Computed values

orthorhombic MnCrO₄ (space group Cmmm); r2SCAN+U; volume per atom: 9.4 Å^3/atom; vs experiment: MnCrO4 (Cmcm): volume 12.84 Å³/atom (298 K, diffraction)
hexagonal Ti₂Mn₃Ge₃O (space group P6₃/mcm), double counting: fixed, kelvin: 600; PBEsol+DMFT at 600 K with a fixed double counting; DMFT magnetic-ion character of the band-edge states (lesser of the two edge values, 0 if there is no gap or a broad band defines it): 0.0 %